First-principles data

At the PET-OMAD-S+D3(BJ) (machine-learned potential) level, tetragonal AlInCu2Te4 (I-42m) shows an elastic constant C44 of 28.35 GPa, a Poisson's ratio (Hill average) of 0.345, a longitudinal speed of sound in a polycrystal of 3.782 km/s, a transverse speed of sound in a polycrystal of 1.837 km/s and an elastic Debye temperature of 204.2 K.

According to PBEsol, tetragonal Al4RhSrSi2 (P4/mmm) has a bulk modulus of 95 GPa.

According to HSE12s, fct PtFe (+1% uniaxial deformation along [100]) has a calculated band gap of 0.00 eV.

According to PET-OMAD-S+D3(BJ) (machine-learned potential), MgIn2Se4 (R-3m) (remark: without LO-TO splitting) has a highest zone-center phonon frequency of 275 cm⁻¹.

According to r2SCAN, trigonal Bi2SrO6 (P-31m) has an elastic constant C33 of 82.03 GPa, an elastic constant C44 of 37.17 GPa, a Poisson's ratio (Hill average) of 0.302, a longitudinal speed of sound in a polycrystal of 4.387 km/s, a transverse speed of sound in a polycrystal of 2.338 km/s and an elastic Debye temperature of 307.9 K.

At the PET-OMat-S+D3(BJ) (machine-learned potential) level, rhombohedral CdO (R3m) (-1% uniaxial deformation along [0001]) (remark: without LO-TO splitting) shows a highest zone-center phonon frequency of 442 cm⁻¹. In experiments on unstrained CdO (rocksalt, Fm-3m), the highest zone-centre phonon is 262 cm⁻¹ (infrared measurements).

According to r2SCAN, K2NiF4-type Ca2SiO4 (+2.4% uniaxial deformation along [110]) has a lowest optical phonon at the zone centre (negative if imaginary) of 182.4 cm⁻¹, a mean electronic relative permittivity of 3.497 and a long-wavelength refractive index (mean over directions) of 1.870. Measurements on unstrained Ca2SiO4 (β (larnite), P21/c) find a refractive index of 1.715 (at 589 nm).

According to PET-OMAD-S (machine-learned potential), Ga3AlB3N7 (R3m) (at 12 GPa) has a mean lattice thermal conductivity at 300 K of 32.73 W/(m K), a lattice thermal conductivity across the c axis at 300 K of 31.14 W/(m K), a lattice thermal conductivity along the c axis at 300 K of 35.93 W/(m K) and a mean lattice thermal conductivity at 300 K with a single isotope of each element of 33.75 W/(m K).

At the HSE06+D3(BJ) level, monoclinic Zn6Te5S (Cm) shows a bulk modulus of 32 GPa.

At the PBEsol level, orthorhombic InAu4Y (Cmmm) shows a bulk modulus of 121 GPa.

At the rVV10 level, triclinic PdO2F2 (P-1) shows a volume of 13.0 Å³ per atom.

According to PET-MAD-S 1.6 (machine-learned potential), monoclinic Zn2SnRb2Te4 (C2/m) has a formation energy of -0.77 eV per atom.

According to r2SCAN, orthorhombic Hf4C3O (Cmmm) has a formation energy of -1.58 eV per atom.

At the r2SCAN-L level, trigonal Hg2CdMgTe4 (P3m1) (remark: doubtful: the gap is so narrow that the bands may be inverted) shows a mean electron effective mass of 0.04 electron masses.

At the r2SCAN level, tetragonal YLa2Mg (P4mm) (+1.6% (001) biaxial strain) shows a lattice constant a of 3.839 Å, a lattice constant c of 8.987 Å, a density of 4.901 g/cm³, a mean distance to the nearest neighbour of 3.425 Å, a shortest distance from Y to its first shell of neighbours of 3.288 Å and a longest distance from Y to its first shell of neighbours of 3.839 Å.

At the PBEsol level, trigonal Zn7CdS6Se2 (P3m1) shows a long-wavelength refractive index (mean over directions) of 2.536.